Simulation summary

rutile GeO2 (P42/mnm), +1% biaxial strain in the (110) plane by TASK -> theoretical min. direct gap 2.855 eV [measured: unstrained GeO2 (rutile, P42/mnm): band gap = 4.6 eV (single crystal, spectroscopic ellipsometry)]
rhombohedral CsYSeTe (R3m) by rSCAN -> theoretical min. direct gap 2.169 eV